AgKSSeZn [P-1], constrained to the KAgCdSeS lattice / PBEsol / lowest optical phonon at the zone centre (negative if imaginary) -26.54 cm⁻¹ / mean electronic relative permittivity 5.091 / long-wavelength refractive index (mean over directions) 2.256
MgSc2SiO6 [R3] / HSE06 / calculated smallest direct gap 6.594 eV
Au2RhSc [P4/mmm] / MS2 (remark: doubtful) / mean Fermi velocity 4.706 10⁵ m/s
CrMo3TiZr [R3m] / HISS (remark: doubtful: the average over energy may be far from the value at the Fermi level itself, and can even change the other way) / density of states within about 0.2 eV of the Fermi level 0.374 states/eV per atom
BaSnSr [F-43m] / PBEsol (remark: doubtful: the gap is so narrow that the bands may be inverted) / mean electron effective mass 1.05 electron masses
Fe2GaTi3 [P4/mmm] / LDA / volume 13.0 Å³ per atom
LaNiP2Ru [I-4m2] / MACE-MPA-0 (machine-learned potential) / volume 17.1 Å³ per atom
Cu3Au-type Cu3Pt / HSE06 / formation energy -0.19 eV per atom [experiment: formation enthalpy = -43.19 kJ/mol (powder, direct synthesis calorimetry)]